DFT results

r2SCAN run on Ag2TeI6 in Cc finished: V/N = 40 Å^3/atom
r2SCAN run on Pd2AgZn in P4/mmm finished: bulk modulus = 146 GPa
r2SCAN run on EuMnSi in P4/nmm finished: modulus of rigidity (G) = 35.7 GPa, elastic modulus = 87 GPa
r2SCAN run on Ta5Ni2Ge3 in Cmc2_1 finished: V/N = 15 Å^3/atom
rev-vdW-DF2 run on LiTlO in R-3m finished: magnetic moment = 0.0 μB/atom
r2SCAN run on CuBeP in F-43m finished: bulk modulus = 123 GPa
r2SCAN run on CsCuF5 in C2/m finished: calculated energy band gap = 1.1 eV
PBE run on ErHf2B6 in P6/mmm finished: V/N = 10 Å^3/atom
r2SCAN run on Na2MgSn in P63/mmc finished: V/N = 28 Å^3/atom; vs experiment: volume = 27.85 Å³/atom (293 K, diffraction)
PBE run on BeSO4 in P3121 finished: theoretical density = 2.60 g cm⁻³, energy relative to competing phases = 24 meV atom⁻¹, atomization energy per atom = 5.00 eV/atom; vs experiment: BeSO4 (tetragonal, I-4): density = 2.443 g/cm³
PBE run on NaSbF6 in Fm-3m finished: magnetic moment = 0.0 μB/atom
r²SCAN+rVV10 run on Ag3I2Br in Pmmm finished: V/N = 27 Å^3/atom